1. Na$_{2}$CoSnO$_{4}$ (#12), (001) in-plane biaxial strain of -2%: r2SCAN meta-GGA volume per atom 11 Å³ per atom
2. Cu3Au-type Pt$_{3}$Pb: CHGNet 0.3.0 (machine-learned potential) volume per atom 18 Å³ per atom; vs experiment: volume = 16.71 Å³/atom (diffraction)